DFT results

| compound | space group | case | functional | remark | result | lab value |
|---|---|---|---|---|---|---|
| intermetallic W3Ti | Ama2, orthorhombic | at the lattice parameters of W3Mo | HISS+SOC | - | calculated band-gap energy 0.0 eV | - |
| InTeS | Cmcm, orthorhombic | external pressure of 1.5 GPa | DFT-PBEsol | - | DOS near EF (about ±0.2 eV) 0.232 states/eV per atom | - |
| MoPt2-type Pt2W | - | (001) in-plane biaxial strain of +2% | DFT-HSE06 | - | DOS near EF (about ±0.2 eV) 0.426 states/eV per atom; mean Fermi velocity ⟨vF⟩ 6.932 10⁵ m/s; strain-induced change in total energy 23.04 meV per atom; mean in-plane stress σ∥ (positive = tensile) 11.91 GPa | - |
| intermetallic LaCoZnGa2 | I-4m2, tetragonal | - | DFT-PBEsol | - | cell volume per atom 18 Å³ per atom | - |
| In3ZnPTe2Se2 | P1, triclinic | - | r2SCAN+rVV10+SOC | - | effective mass of electrons 0.12 m_e | - |
| SrGeF6 | Fm-3m, cubic | (111) in-plane biaxial strain of +1.2% | DFT-HSE06 | - | calculated direct gap Eg,dir 8.642 eV; strain-induced change in total energy 0.653 meV per atom; mean in-plane stress σ∥ (positive = tensile) 0.468 GPa | - |
| intermetallic CaLaCu | Cmcm, orthorhombic | - | SevenNet-l3i5 (machine-learned potential) | - | shear modulus (VRH average) 9.32 GPa; Young's modulus (Voigt–Reuss–Hill average) 25.46 GPa; Poisson's ratio (Voigt–Reuss–Hill average) 0.366; vL (polycrystal) 3.162 km s⁻¹; polycrystalline shear wave velocity 1.452 km s⁻¹; Debye temperature from elastic constants 156.1 K | - |
| BaPO3 | Fm-3m, cubic | - | DFT-r2SCAN | without LO-TO splitting | highest-frequency Γ mode without LO–TO splitting 613 1/cm | - |
| Sr2MnSnO6 (strontium manganese tin oxide) | I4/m, tetragonal | (001) in-plane biaxial strain of +1.2% | DFT-PBEsol | - | cell volume per atom 12 Å³ per atom | - |
| KNaIn2Br4 (potassium sodium indium bromide) | P2/m, monoclinic | - | PET-OMAD-S (machine-learned potential) | - | Debye temperature from elastic constants 150.4 K | - |
| Mg3Hg3S4Te2 | P3m1 | - | DFT (LDA) | - | cell volume per atom 27 Å³ per atom | - |
| 2H-SnS2 | P-3m1 | +1.6% biaxial strain in the (10-10) plane | r2SCAN+rVV10 | - | cell volume per atom 24 Å³ per atom | - |
| SrCuYSe3 (strontium copper yttrium selenide) | P21/m, monoclinic | - | r2SCAN+D3(BJ) | - | cell volume per atom 25 Å³ per atom | - |
| intermetallic Zr3Sc3Ru2Pd4 | I4/mmm, tetragonal | (110) in-plane biaxial strain of +1.6% | DFT-PBEsol | - | cell volume per atom 18 Å³ per atom | - |
| ordered W0.5Mo0.5Se2 | R3m, rhombohedral | - | evGW0@r2SCAN | - | calculated band-gap energy 1.5 eV | W0.5Mo0.5Se2 (monolayer, P63/mmc): optical gap = 1.65 eV (monolayer, 12 K, photoluminescence) |
| Cd7MgSSe7 | P3m1, trigonal | - | PET-OMAD-S (machine-learned potential) | - | elastic stiffness c44 12.27 GPa; Poisson's ratio (Voigt–Reuss–Hill average) 0.374; vL (polycrystal) 3.634 km s⁻¹; polycrystalline shear wave velocity 1.633 km s⁻¹; Debye temperature from elastic constants 181.7 K | - |